First-principles data

With PET-OMat-S (machine-learned potential), we obtain for rock-salt sodium bromide (+1.5% biaxial strain in the (001) plane) a softest optical mode frequency at q = 0 (negative if unstable) of 105.2 cm^-1.
With DFT-r2SCAN, we obtain for an atomically thin sheet of PdNb2S3Se3 (+2.4% biaxial strain in its plane) a mean nearest-neighbour (NN) spacing of 2.461 Å, a vertical height h between the lowest and highest atoms of 3.414 Å, a distance from selenium to the closest atom in its first coordination shell of 2.473 Å and a maximum first-shell Se–neighbour separation r_max of 3.419 Å.
With AM05, we obtain for the cesium yttrium silver fluoride Cs2YAgF6 (space group No. 225) (+4.5% biaxial strain in the (110) plane, other dimensions held) (remark: doubtful) a hole eff. mass (directional harmonic avg.) of 2.393 m_0.
With PET-OMat-S (machine-learned potential), we obtain for MoW intermetallic (space group No. 123) an enthalpy of formation of 0.36 eV/atom.
With DFT-PBE, we obtain for Li2ClF (space group No. 123) (+3% uniaxial strain along [100], other dimensions held) (remark: without LO-TO splitting) a highest phonon wavenumber at q = 0 (without LO–TO splitting) of 474 cm^-1.
Calculations on InGa3As4 (space group P-43m) (-2.4% biaxial strain in the (001) plane) with PBE+D3 (remark: doubtful: it includes the strain energy of another functional's geometry) yield a strain energy of 15.71 meV per atom.
With DFT-PBE, we obtain for inverse perovskite Sc3AlC an enthalpy of formation of -0.62 eV/atom.
With DFT-PBEsol, we obtain for Fe5Co3Ni2 intermetallic (space group No. 65) a net spin moment of 2.01 μB/atom.
Calculations on the scandium lead tantalum oxide ScPb2TaO6 (space group No. 25) (-3% uniaxial strain along [100]) with DFT-r2SCAN yield a maximum first-shell Ta–neighbour separation r_max of 1.983 Å and an average Poisson strain of 1.502 %.
In experiments on GaAl3O6 (alloy, R-3c), the band gap is 7.88 eV (film, XPS energy-loss onset). With SCAN, we obtain for the gallium aluminum oxide GaAl3O6 (space group No. 155) (R32 order with 38% unlike pairs) a computed band gap of 5.33 eV.
With DFT-PBE, we obtain for GaIn2BN4 (space group Pm) a hole eff. mass (directional harmonic avg.) of 0.222 m_0.
Calculations on Co2AuCu3Sn6 intermetallic (space group No. 149) with MACE-MPA-0 (machine-learned potential) yield an elastic constant C44 of 35.62 GPa.
Calculations on Sr3Al2Sn2 intermetallic (space group No. 71) (+4.5% biaxial strain in the (001) plane) with DFT-PBEsol yield an average DOS within approximately ±0.2 eV of the Fermi level of 0.329 states/eV per atom, a strain energy of 29.75 meV per atom and a ⟨σ_∥⟩ (tension positive) of 3.148 GPa.
With revPBE, we obtain for Sn2SSe (space group P4/mmm) an atomic volume of 27.0 Å3/atom.
Calculations on barium hafnium sulfide (BaHfS3) (space group No. 140) with DFT-PBEsol (remark: doubtful) yield a hole eff. mass (directional harmonic avg.) of 0.357 m_0.
Measurements on ScN (Fm-3m) find a Debye temperature of 721 K. Calculations on B1 scandium mononitride with DFT-PBE yield a Poisson's ratio ν_H in the Hill approximation of 0.191, a longitudinal sound velocity v_l (polycrystalline) of 9.796 km s⁻¹, a polycrystalline transverse sound velocity of 6.056 km s⁻¹ and a Debye temperature from elastic constants of 880.3 K.